1. KAu4Ge2 [I4/mcm]: PET-OMAD-S (machine-learned potential) atomic volume 21.2 A^3/atom
2. Al₃BP₄ [No. 215]: r2SCAN atomic volume 18.1 A^3/atom
3. CsRbSnCl₆ [No. 216]: PBE atomic volume 32.7 A^3/atom
4. Hg4TeSO8 [P2]: rev-vdW-DF2 atomic volume 18.3 A^3/atom
5. WZ GaAs: PBEsol atomic volume 22.7 A^3/atom [measured: GaAs (F-43m): volume 22.59 Å³/atom (diffraction)]
6. ordered Si₀.₅Ge₀.₅O₂ [No. 186]: PBEsol atomic volume 19.3 A^3/atom
7. ordered Mg₀.₅Zn₀.₅Te [No. 156]: PET-MAD-S 1.6 (machine-learned potential) atomic volume 31.1 A^3/atom
8. MgZnSe2 [P3m1]: MACE-MPA-0+D3(BJ) (machine-learned potential) atomic volume 24.5 A^3/atom
9. B3 BeTe: PET-MAD-S 1.6 (machine-learned potential) atomic volume 22.7 A^3/atom
10. α-Ti: PBEsol atomic volume 16.7 A^3/atom [measured: volume 17.64 Å³/atom (diffraction)]
11. In₃Ga₃Al₂Sb₈ [No. 8]: LDA atomic volume 30.2 A^3/atom
12. SiGeN2O [P21]: r2SCAN atomic volume 12.8 A^3/atom
13. C [R-3m]: LDA atomic volume 8.8 A^3/atom [measured: C (Fd-3m): volume 5.67 Å³/atom (293 K, diffraction)]
14. SrAg₂O₂ [No. 141]: PBEsol atomic volume 16.4 A^3/atom
15. RhCo [No. 187]: PBEsol atomic volume 12.3 A^3/atom
16. MnZnS₂ [No. 123]: r2SCAN atomic volume 16.9 A^3/atom